Simulation summary

Formula; Symmetry; System; Method; Remark; net magnetic moment μ [Bohr magnetons per atom]; lab value
Cr3AlN; Pm-3m, no. 221; lattice parameters set to Cr3GaN values; PBE; -; 0.00; -
Ti3Cr2N5; C2/m, no. 12; (010)-plane biaxial strain: +1.6%; rVV10; -; 0.40; -
Fe3Ir4Ni2Si3; P-3m1, no. 164; -; WC; -; 0.86; -
CsMnI3; P63/mmc; -2.4% biaxial strain in the (0001) plane; PBE; -; 0.00; -
FeSi; P63/mmc, no. 194; starting model isostructural with NiAs; TPSS; doubtful; 0.51; FeSi (phase not stated): saturation moment per atom 0.1 μB (5 K, disordered alloy, per Fe atom, magnetisation measurements)
Sr2RuSnO6; P4/mmm, no. 123; -; PBEsol; -; 0.06; -
Ba2NiCrO6; P4/mmm; -; PBEsol; -; 0.09; -
CdNiCl4; C2/m, no. 12; -; LDA; -; 0.33; -
ScLaBiFeO6; R3, no. 146; -; PBEsol; not the ground state; 0.50; -
infinite-layer SrFeO2; -; FM spin arrangement; optB88-vdW; -; 0.80; -
MnI2; C2/m, no. 12; -; HSE06; -; 0.00; -
GeCrTe3; R-3, no. 148; (0001)-plane biaxial strain: -2%; PBE+D3(BJ); -; 0.60; GeCrTe3 (R-3): net moment 0.6 μB/atom (roughly, at 2 K, by SQUID magnetometry, on a single crystal)
Hf2VWMn4; R-3m, no. 166; -; PBEsol; -; 0.05; -
Ba2MnFeO6; P4/mmm; -; PBEsol; -; 0.67; -
La2Mn3Ir3Ge4; P2/m; -; r²SCAN; -; 0.68; -
CaMn2Pb2; I4/mmm, no. 139; collinear AFM, moments changing sign from one (001) plane to the next; LDA (VWN); -; 0.00; -